Within HSE06, MgGeN2 (space group Pca21) is found to have a calculated least direct gap of 4.09 eV and a calculated band gap with spin-orbit coupling of 4.09 eV. When MgGeN2 (Pna21) is measured, the band gap is 4.28 eV (film, optical transmittance).

AsLaS3 (space group #11) was studied in r2SCANh, where its calculated least direct gap equals 2.07 eV, its calculated band gap with spin-orbit coupling equals 2.05 eV, its density equals 4.38 g/cm³ and its energy above competing phases equals 38 meV/atom.

Within r2SCAN, BHf2NaO2 (space group #164) is found to have a bulk modulus of 128 GPa.

Within HSE06, MgMnO3 ilmenite (temperature: 300, grain: 20) (remark: without scattering by spins) is found to have a lattice thermal conductivity in its best direction at 300 K by the Boltzmann equation in HSE06 of 22.96 W/(m K), a mean lattice thermal conductivity with one isotope of each element at 300 K by the Boltzmann equation in HSE06 of 21.12 W/(m K), a lattice thermal conductivity along a at 300 K by the Boltzmann equation in HSE06 of 22.96 W/(m K), a lattice thermal conductivity along b at 300 K by the Boltzmann equation in HSE06 of 22.96 W/(m K) and a lattice thermal conductivity along c at 300 K by the Boltzmann equation in HSE06 of 16.63 W/(m K).